Calculated properties

When rutile VO2 in P42/mnm (-1.2% uniaxial strain along [001]) is calculated with SevenNet-0 (machine-learned potential), the energy relative to the unstrained cell is 1.382 meV/atom and the uniaxial stress, positive in tension is -0.694 GPa.
We ran r2SCAN meta-GGA on tetragonal potassium niobate (-2.25% uniaxial deformation along [110], cell otherwise fixed) and found that its mean distance to the nearest neighbour is 2.078 Å, its shortest distance from K to its first shell of neighbours is 2.751 Å and its longest distance from K to its first shell of neighbours is 2.932 Å.
We ran r2SCAN meta-GGA on rhombohedral ordered Cd₀.₆Zn₀.₄Se in No. 160 (+1% equibiaxial strain in (112̄0)) and found that its lattice constant a is 4.215 Å, its lattice constant c is 52.47 Å, its density is 5.378 g/cm³, its mean distance to the nearest neighbour is 2.554 Å, its shortest distance from Se to its first shell of neighbours is 2.457 Å and its longest distance from Se to its first shell of neighbours is 2.663 Å.
Measurements on TiO2 (anatase, I41/amd) find a smallest direct gap of 3.98 eV (experiment quoted from earlier work). When TiO2 in P42/nmc is calculated with HSE06 hybrid DFT, the computed smallest direct gap is 3.991 eV.
When rhombohedral NaLiNb₂O₆ in No. 146 ((0001) biaxial strain, ε∥ = +3.6%, ε⊥ = 0) is calculated with DFT (PBEsol), the energy relative to the unstrained cell is 17.58 meV/atom and the mean in-plane stress, positive in tension is 6.519 GPa.
When tetragonal InMn₂AlSn₂ in No. 99 (AFM, alternating (110) planes) is calculated with DFT (PBE), the net moment is 0.0 μB per atom.
We ran DFT (PBE) on rhombohedral MgZnTi₂O₆ in No. 146 and found that its computed band gap is 3.2 eV.
We ran PET-OMAD-S (machine-learned potential) on rhombohedral CdBe₄S₅ in No. 160 and found that its lowest optical phonon at the zone centre (negative if imaginary) is 49.60 cm⁻¹.
When Y3In3AlGaN8 in Cm (+2.4% uniaxial strain along [001], other dimensions held) is calculated with PET-OMAD-S (machine-learned potential), the energy relative to the unstrained cell is 4.043 meV/atom and the uniaxial stress, positive in tension is 3.375 GPa.
When wurtzite silicon carbide (-1% uniaxial strain parallel to [0001]) is calculated with PET-OMAD-S (machine-learned potential), the energy relative to the unstrained cell is 1.795 meV/atom and the uniaxial stress, positive in tension is -5.621 GPa.
When monoclinic InGa₂AlO₆ in No. 8 is calculated with HSE06@PBE, the computed smallest direct gap is 3.319 eV.
When monoclinic Pb₂ZrSnO₆ in No. 8 is calculated with r2SCAN meta-GGA, the mean electron mass is 0.35 electron masses.
We ran DFT (PBEsol) on orthorhombic HfZr₂GeO₈ in No. 38 and found that its volume is 11 Å³ per atom.
When WC-type niobium nitride is calculated with DFT-LDA, the density of states at the Fermi level is 0.115 states/eV per atom.
When triclinic Rb₂InVF₆ in No. 2 is calculated with PBE+U, the net moment is 0.2 μB per atom.
Measurements on Fe3Al (Fm-3m) find a formation enthalpy of -78 kJ/mol (assessed experimental data). When D03-ordered triiron aluminide is calculated with r2SCAN+rVV10 (remark: doubtful: it includes the strain energy of another functional's geometry), the energy of formation is -0.1 eV per atom.
Experimentally, unstrained Ag2O (Pn-3m) has a band gap of 1.2 eV (300 K). We ran DFT (PBEsol) on hexagonal silver oxide ((0001) biaxial strain, ε∥ = +4.5%, ε⊥ = 0) and found that its computed band gap is 0.0 eV.
We ran PET-OMat-S (machine-learned potential) on cubic TiTaC₂ in No. 227 and found that its volume is 11 Å³ per atom.
Experimentally, Mg2Sn (Fm-3m) has a formation enthalpy of -18.3 kcal/mol (298 K). We ran WC on antifluorite Mg2Sn in Fm-3m and found that its energy of formation is -0.2 eV per atom.
Experimentally, KTaO3 (Pm-3m) has a band gap of 3.5 eV (n-type). We ran GW (G₀W₀@PBE) on KTaO3 in Pm-3m (+2% biaxial strain in the (001) plane) and found that its computed band gap is 3.0 eV.
When Si3N4 (amorphous) is measured, the electron mass is 0.5 m_e (film, approximate value). When alpha-silicon nitride is calculated with GFN1-xTB (tight binding), the mean electron mass is 0.88 electron masses.
Experiment gives BaPbO3 (C2/m) a volume of 15.47 Å³/atom (diffraction). We ran DFT (PBEsol) on cubic BaPbO3 in Pm-3m and found that its volume is 16 Å³ per atom.
When monoclinic InGaPAs in No. 8 (-1.5% equibiaxial strain in (001)) is calculated with PET-OMat-S (machine-learned potential), the energy relative to the unstrained cell is 3.736 meV/atom and the mean in-plane stress, positive in tension is -1.615 GPa.
When CuSe in P4/nmm is calculated with vdW-DF-cx, the density of states within about 0.2 eV of the Fermi level is 0.709 states/eV per atom, the mean Fermi velocity is 4.317 10⁵ m/s and the energy relative to the P63/mmc structure is -6.14 meV/atom.
When AgScPBr in R3m is calculated with r2SCAN meta-GGA, the computed smallest direct gap is 1.943 eV.
We ran DFT-LDA on monoclinic ZrVSe₄ in No. 7 ((001) biaxial strain, ε∥ = -3.6%, ε⊥ = 0) and found that its density of states within about 0.4 eV of the Fermi level is 0.402 states/eV per atom, its spin polarisation near the Fermi level is 62.06 % and its largest spin moment on one atom is 1.402 μB.
When trigonal TaSi₂CGe₂ in No. 156 is calculated with DFT (PBEsol), the lattice constant a is 3.081 Å, the lattice constant c is 11.23 Å, the density is 7.093 g/cm³ and the mean distance to the nearest neighbour is 2.187 Å.
When unstrained Ni4B3 (C2/c) is measured, the volume is 8.52 Å³/atom (diffraction). We ran CHGNet 0.3.0 (machine-learned potential) on monoclinic Ni₄B₃ (+1% equibiaxial strain in (100)) and found that its volume is 9 Å³ per atom.
We ran r2SCAN meta-GGA on monoclinic ordered Hf₀.₅Ti₀.₅O₂ in No. 12 (+3% uniaxial strain parallel to [010]) and found that its hole mass (harmonic mean over directions) is 1.911 m_e.
When L10 PtPd in No. 123 ((001) biaxial strain, ε∥ = -1.5%, ε⊥ = 0) is calculated with vdW-DF-C09, the lowest optical phonon at the zone centre (negative if imaginary) is 152.2 cm⁻¹.
When hexagonal TaCuS₂ in No. 186 (-3% equibiaxial strain in (0001)) is calculated with PET-OMAD-S (machine-learned potential), the volume is 15 Å³ per atom.
We ran rigid-ion Morse (force field) on rhombohedral Ba₂Zr₂Ti₃O₁₂ in No. 148 and found that its bulk modulus is 138 GPa.